{"compound": "antifluorite Ca2Si", "method": "r²SCAN+rVV10, harmonic", "lowest optical phonon at Γ (negative if imaginary) by r2SCAN [cm⁻¹]": 196, "highest phonon at Γ without the LO shift by r2SCAN [cm⁻¹]": 230, "lowest phonon among the waves that double the cell (negative if imaginary) by r2SCAN [cm⁻¹]": 81, "most imaginary phonon (negative, or 0 if there is none) by r2SCAN [cm⁻¹]": 0, "top of the phonon spectrum by r2SCAN [cm⁻¹]": 295, "mean phonon frequency by r2SCAN [cm⁻¹]": 178}
{"compound": "HgLuKTe3", "space_group": "Cmcm", "method": "HSE06", "calculated least direct gap [eV]": 1.60}
{"compound": "YPt2Ga2", "space_group": "P4/nmm", "method": "r²SCAN", "density [g/cm³]": 11.26, "cohesive energy [eV/atom]": 5.28, "states at Fermi level [per eV per atom]": 0.48}
{"compound": "Ba(OH)2·H2O", "space_group": "Pmc21", "method": "r²SCAN", "magnetic moment [μB/atom]": 0.0}
{"compound": "Mn2Li11Br2Cl13", "space_group": "Immm", "method": "r²SCAN+U+rVV10", "magnetic moment [μB/atom]": 0.0}
{"compound": "ScBa2KS4", "space_group": "Cmmm", "method": "HSE06", "calculated least direct gap [eV]": 2.86}
{"compound": "MoO2(HPO4)·H2O", "space_group": "P21/m", "method": "r²SCAN+D4", "density [g/cm³]": 2.90, "energy above competing phases [meV/atom]": -5}
{"compound": "LiOH·H2O", "space_group": "C2/m", "method": "r²SCAN", "volume [Å³/atom]": 7, "experiment": "volume = 7.59 Å³/atom (diffraction)"}
{"compound": "Cs2Cr3NpO12", "space_group": "R3", "method": "r²SCAN", "density [g/cm³]": 4.70, "energy above competing phases [meV/atom]": 59, "cohesive energy [eV/atom]": 5.01}
{"compound": "ScMn3RbTe5", "space_group": "P21", "method": "r²SCAN+rVV10", "formation energy [eV/atom]": -0.9}
{"compound": "In3AgZr5", "space_group": "P63/mcm", "method": "r²SCAN", "remark": "the magnetic order is undecided", "magnetic moment [μB/atom]": 0.0}
{"compound": "LiClO4", "space_group": "F-43m", "method": "DD-r²SCANH", "excess of the least direct gap over the band gap by DD-r2SCANH [eV]": 0.00}
{"compound": "Ti5Hf7Sb4As2", "space_group": "P-4m2", "method": "r²SCAN", "magnetic moment [μB/atom]": 0.0}
{"compound": "UAsTe", "space_group": "I4/mmm", "method": "PBE", "magnetic moment [μB/atom]": 0.0, "experiment": "saturation moment per atom = 0.43 μB (magnetization)"}
{"compound": "MnNiSb2", "space_group": "P-3m1", "method": "r²SCAN", "density [g/cm³]": 7.68, "energy above competing phases [meV/atom]": 73, "cohesive energy [eV/atom]": 3.46, "states at Fermi level [per eV per atom]": 0.57}
{"compound": "Nb3GdTe6", "space_group": "Cm", "method": "r²SCAN", "volume [Å³/atom]": 29}